Computed values

GW (G0W0@PBE) predicts that magnesium telluride (space group Fm-3m) ((001) in-plane biaxial strain of +1%) has a calculated direct band gap of 3.042 eV. In the lab, unstrained MgTe (zincblende, F-43m) shows a band gap of 3.4 eV (direct, low temperature). LDA gives alumina (space group R3m) (-1.2% strain applied along the [0001] axis) a calculated direct band gap of 4.157 eV. Measurements on unstrained Al2O3 (hR10, R-3c) find a band gap of 8.7 eV (ceramic, >99% purity). PBEsol0 predicts that Sc5InN6 (space group P2/m) (+2% uniaxial strain along [010]) has a calculated direct band gap of 2.154 eV. LDA predicts that TiZnBr6 (space group R-3) (in the ZnTiCl6 lattice) has a calculated direct band gap of 1.005 eV. HSE gives orthorhombic barium titanate (+2.4% biaxial (100) strain at constant perpendicular cell length) a calculated direct band gap of 4.696 eV. Measurements on unstrained BaTiO3 (tetragonal, P4mm) find a smallest direct gap of 3.05 eV (single crystal, 298 K, from k^2 extrapolation, optical absorption edge). HSE gives ordered PbZr0.5Ti0.5O3 (space group Pmm2) ((010) in-plane biaxial strain of -2.4%) a calculated direct band gap of 3.672 eV. LAK gives ordered Ge0.3Si0.7 (space group Cm) a calculated direct band gap of 1.308 eV. GW (G0W0@PBE) gives ordered Hf0.5Ti0.5S2 (space group P-3m1) ((0001) in-plane biaxial strain of +2%) a calculated direct band gap of 1.464 eV. GLLB-SC predicts that GaPSe4 (space group I-4) (-3.6% biaxial strain in the (001) plane, other dimensions held) has a calculated direct band gap of 2.962 eV. B3LYP+D3(BJ) gives GaScO3 (space group R32) a calculated direct band gap of 5.789 eV. HSE06@PBE predicts that SiMoN2H4 (space group Amm2) has a calculated direct band gap of 2.887 eV. r²SCAN predicts that zincblende tin carbide (space group F-43m) has a calculated direct band gap of 1.157 eV. PW91+SOC predicts that cubic perovskite lead hafnate has a calculated direct band gap of 2.216 eV. In the lab, PbHfO3 (perovskite, Pbam) shows a band gap of 3.4 eV (optical measurement). GW (G0W0@PBE) predicts that HgCd2F6 (space group P-3m1) ((0001) in-plane biaxial strain of +3%) has a calculated direct band gap of 4.108 eV. HSE06@PBE gives paraelectric LiNbO3 (space group R-3c) (+3% biaxial strain in the (0001) plane, other dimensions held) a calculated direct band gap of 4.527 eV. Experiment gives unstrained LiNbO3 (R3c) a smallest direct gap of 3.9 eV (single crystal, 298 K, direct transition). HSE06@PBE gives CdHgI4 (space group P-4m2) a calculated direct band gap of 2.366 eV.